Computed values

r2SCAN run on Hf2Nb2Rh in I4/mmm, No. 139 finished: lowest plasma frequency of any direction = 3.06 eV, highest plasma frequency of any direction = 5.57 eV, plasma frequency along a = 5.57 eV, plasma frequency along b = 5.57 eV, plasma frequency along c = 3.06 eV, root-mean-square Fermi velocity = 4.26 10⁵ m/s
an estimate of Ce³⁺'s light (PBEsol ΔSCF and a learned potential's force constants, scaled to measurement) run on La2SiO4Se in Pbcm, No. 57 finished: estimated energy of Ce³⁺'s 5d-4f emission = 3.46 eV
HSE06 without dispersion (on r²SCAN+rVV10's structures) run on HfSe2S in P2_1/m, No. 11, scheme: MBD-FI, parts: layers finished: exfoliation energy in HSE06 without a dispersion term = -1.5 meV/Å²
PBEsol run on Ta11RuSi24 (21-1) in C2, No. 5 finished: surface energy = 2.16 J/m²
r2SCAN run on ScNbFe4 in F-43m, No. 216 finished: net magnetic moment = 1.19 μB per atom [lab value: Sc0.5Nb0.5Fe2 (alloy, P63/mmc): saturation moment per atom 0.1433 μB (4 K, magnetometry)]
r2SCAN run on Ca7PdSn16O32 in Cm finished: density = 5.45 g/cm³, energy above competing phases = 157 meV/atom, cohesive energy = 4.86 eV/atom
DD-r²SCANH with spin-orbit coupling run on SrCu2GeS4 in P3_221, No. 154 finished: calculated band gap = 2.49 eV [lab value: SrCu2GeS4 (trigonal): band gap 2.8 eV]
r²SCAN+rVV10 run on Ca2Zr2O5Cl2 in I4/mmm, No. 139 finished: density = 3.68 g/cm³, energy above competing phases = 24 meV/atom, cohesive energy = 6.45 eV/atom
r2SCAN run on half-Heusler HoPtSb (331) (remark: may be polar) finished: surface energy = 1.43 J/m²
r2SCAN run on La3Cu4Sb4 in Immm, No. 71 finished: formation energy = -0.74 eV per atom
r²SCAN+D4 run on Ag2HfBr6 (0001) in R-3, No. 148 finished: surface energy = 0.09 J/m²
r2SCAN run on CuV2Te4 in Pm, No. 6 finished: volume = 25.1 Å³ per atom